- FeCoB2 in Pmn21, No. 31, +1.5% equibiaxial strain in (010): MACE-MPA-0 (machine-learned potential) volume 7.9 A^3/atom
- Ti2Pt2GeSi in P-4m2, No. 115: DFT (LDA) volume 16.6 A^3/atom
- CrW3C2N2 in Fmm2, No. 42, -2.4% equibiaxial strain in (001): DFT-PBEsol volume 9.3 A^3/atom
- rutile (TiO2), +1.5% equibiaxial strain in (100): DFT-r2SCAN volume 10.5 A^3/atom; vs experimental value: unstrained TiO2 (P42/mnm): volume = 10.39 Å³/atom (diffraction)
- KYSn2O6 in Amm2, No. 38, under an applied pressure of 5 GPa: DFT-PBEsol volume 12.7 A^3/atom
- Hf4ZrN5 in Immm, No. 71: PET-MAD-S 1.6 (machine-learned potential) volume 11.7 A^3/atom
- Ge2SSe in P21/c: DFT (LDA) volume 20.5 A^3/atom
- L12 Au3Ni, under an applied pressure of 6 GPa: PET-OMat-S (machine-learned potential) volume 15.6 A^3/atom